K2Au2Zr2PN3 (Fmm2) by PET-OMAD-S (machine-learned potential) → cell volume per atom 23.8 Å3/atom
Li2SnN2 (P-3m1), +1% uniaxial strain along [0001] by TPSS → cell volume per atom 10.3 Å3/atom
In4AlSbPAs5 (Cm) by revTPSS → cell volume per atom 27.7 Å3/atom
TaNbC (P3m1), P3m1 order with 33% unlike pairs by DFT (PBEsol) → cell volume per atom 13.7 Å3/atom
Pr2CuO4 (I4/mmm) by MACE-MPA-0 (machine-learned potential) → cell volume per atom 14.2 Å3/atom; vs measured: volume = 13.69 Å³/atom (diffraction)
CaCuSnO4 (I4mm), at 3 GPa by MACE-MPA-0 (machine-learned potential) → cell volume per atom 11.9 Å3/atom
Ba2RuTaO6 (Fm-3m) by DFT-LDA → cell volume per atom 12.7 Å3/atom
InGaAl2O6 (R3), -1.2% biaxial strain in the (10-10) plane by DFT (PBEsol) → cell volume per atom 9.7 Å3/atom
Ni2InAs (Pmn2_1) by DFT-LDA → cell volume per atom 14.2 Å3/atom
AlAg (Pm-3m) by DFT (PBEsol) → cell volume per atom 16.1 Å3/atom; vs measured: AlAg (R-3m): volume = 17.18 Å³/atom (diffraction)
Cu2InAlO4 (P-3m1), +2.4% uniaxial strain along [1-100] by r2SCAN meta-GGA → cell volume per atom 11.9 Å3/atom
TiCO4 (P63mc) by DFT (PBEsol) → cell volume per atom 16.3 Å3/atom
Sn4P3 (R-3m) by rev-vdW-DF2 → cell volume per atom 24.9 Å3/atom
rock salt LaAs (Fm-3m), +3% biaxial strain in the (001) plane by SevenNet-l3i5 (machine-learned potential) → cell volume per atom 31.1 Å3/atom; vs measured: unstrained LaAs (Fm-3m): volume = 29.09 Å³/atom (diffraction)
Ta2CO (P-6m2) by DFT (PBEsol) → cell volume per atom 11.1 Å3/atom
ordered HgS0.6Se0.4 (R3m) by DFT-LDA → cell volume per atom 26.2 Å3/atom
ZnS (R3m), at 12 GPa by DFT (PBEsol) → cell volume per atom 17.1 Å3/atom; vs measured: ZnS (15-layer polytype, R3m) at ambient pressure: volume = 19.85 Å³/atom (diffraction)
orthorhombic FeB4, at 5 GPa by DFT (PBEsol) → cell volume per atom 6.9 Å3/atom; vs measured: FeB4 (Pnnm) at ambient pressure: volume = 7.28 Å³/atom (diffraction)
Cd2HgS2Se (P3m1), +1.6% biaxial strain in the (0001) plane by DFT (PBE) → cell volume per atom 28.0 Å3/atom
Ta3Nb4N7 (C2/m), at 6 GPa by DFT (PBEsol) → cell volume per atom 10.3 Å3/atom
SrBaHfSnO6 (P4/mmm) by r2SCAN meta-GGA → cell volume per atom 14.0 Å3/atom
WMo2VS8 (Pmm2), +1.5% biaxial strain in the (001) plane by PBE+D3(BJ) → cell volume per atom 17.5 Å3/atom
Bi2TiAlO6 (P4/mmm) by DFT (PBE) → cell volume per atom 11.8 Å3/atom
CuInSe2 (P-4m2) by r2SCAN meta-GGA → cell volume per atom 24.6 Å3/atom; vs measured: CuInSe2 (I-42d): volume = 24.26 Å³/atom (diffraction)